formula; functional; mean lattice thermal conductivity at 300 K [W/(m K)]; mean lattice thermal conductivity at 300 K with a single isotope of each element [W/(m K)]; observed
diamond (carbon); PET-OMAD-S (machine-learned potential); 2007; 2682; thermal conductivity = 2200 W/(m K) (300 K)